First-principles data

## beta-Si<sub>3</sub>N<sub>4</sub>
HSE06 hybrid DFT results
calculated energy gap: 5.7 eV
experimental value: Si3N4 (amorphous): band gap = 5.0 eV (approximate value)

## GeSi<sub>2</sub>N<sub>4</sub> (No. 11), (010) slab, 7.4 Å thick
HSE06@PBE results
calculated energy gap: 2.3 eV

## Hf2Pt2Se3S5, sheet
DFT (PBEsol) results
calculated energy gap: 0.9 eV

## SrAl2Ga2 (I4/mmm)
DFT (PBE) results
calculated energy gap: 0.0 eV

## W<sub>4</sub>Mo (No. 166), (0001) slab, 4.5 Å thick
DFT (PBEsol) results
calculated energy gap: 0.0 eV

## Cd2ZnS2Se (Imm2), (100) surface, 4.1 Å film
DFT (PBEsol) results
calculated energy gap: 2.2 eV

## La<sub>3</sub>Pd<sub>2</sub> (No. 148)
DFT (PBE) results
calculated energy gap: 0.0 eV

## SnGe<sub>3</sub>Si<sub>2</sub>N<sub>8</sub> (No. 6)
HSE06@PBE results
calculated energy gap: 3.3 eV

## Sn<sub>4</sub>S<sub>5</sub>Te<sub>3</sub> (No. 160)
HSE06 hybrid DFT results
calculated energy gap: 0.0 eV

## LaO₆RuSr₂ (R3̄)
HSE06@PBE results
calculated energy gap: 2.3 eV

## Al<sub>2</sub>NP (No. 160), (11-20) slab, 6.9 Å thick
PBE+D3(BJ) results
calculated energy gap: 1.4 eV

## B1 CdS, (001) slab, 16.2 Å thick
HSE06 hybrid DFT results
calculated energy gap: 1.2 eV
experimental value: bulk CdS (wurtzite, P63mc): band gap = 2.42 eV (at Γ)

## Zr<sub>2</sub>Pt<sub>2</sub>SeS<sub>7</sub>, 2D sheet
HSE06@PBE results
calculated energy gap: 1.7 eV

## Ge<sub>4</sub>Te<sub>3</sub>Se, 2D sheet
PBE0@PBE results
calculated energy gap: 1.9 eV

## MgO (No. 225), (110) slab, 7.5 Å thick
PW91 results
calculated energy gap: 1.9 eV
experimental value: bulk MgO (rock-salt, Fm-3m): band gap = 7.8 eV (approximate)

## NbW<sub>3</sub>Se<sub>2</sub>S<sub>6</sub> (No. 6)
r2SCAN meta-GGA results
calculated energy gap: 0.0 eV

## D03 FeCo<sub>3</sub>
DFT (PBEsol) results
calculated energy gap: 0.0 eV

## ZrTiO4 (I-4m2), (100) surface, 7.8 Å film
HSEsol results
calculated energy gap: 4.4 eV
experimental value: bulk ZrTiO4 (alloy, Pbcn): band gap = 3.65 eV (diffuse reflectance at room temperature)

## Pt<sub>2</sub>S<sub>2</sub>TeSe, 2D sheet
HSE06@PBE results
calculated energy gap: 1.7 eV

## hexagonal-diamond Ge (P63/mmc)
rSCAN results
calculated energy gap: 0.0 eV

## In<sub>3</sub>Ga<sub>3</sub>Se<sub>4</sub>Te<sub>2</sub> (No. 8), 2D sheet, 1L
HSE06@PBE results
calculated energy gap: 2.2 eV

## TiPtSi2 (Pmc21), (010) surface, 4.7 Å film
r2SCAN meta-GGA results
calculated energy gap: 0.0 eV

## Cd<sub>4</sub>As<sub>2</sub>S (No. 156)
DFT (PBEsol) results
calculated energy gap: 0.0 eV

## Zr<sub>2</sub>Ni<sub>2</sub>In (No. 127), (100) slab, 7.1 Å thick
DFT (PBEsol) results
calculated energy gap: 0.0 eV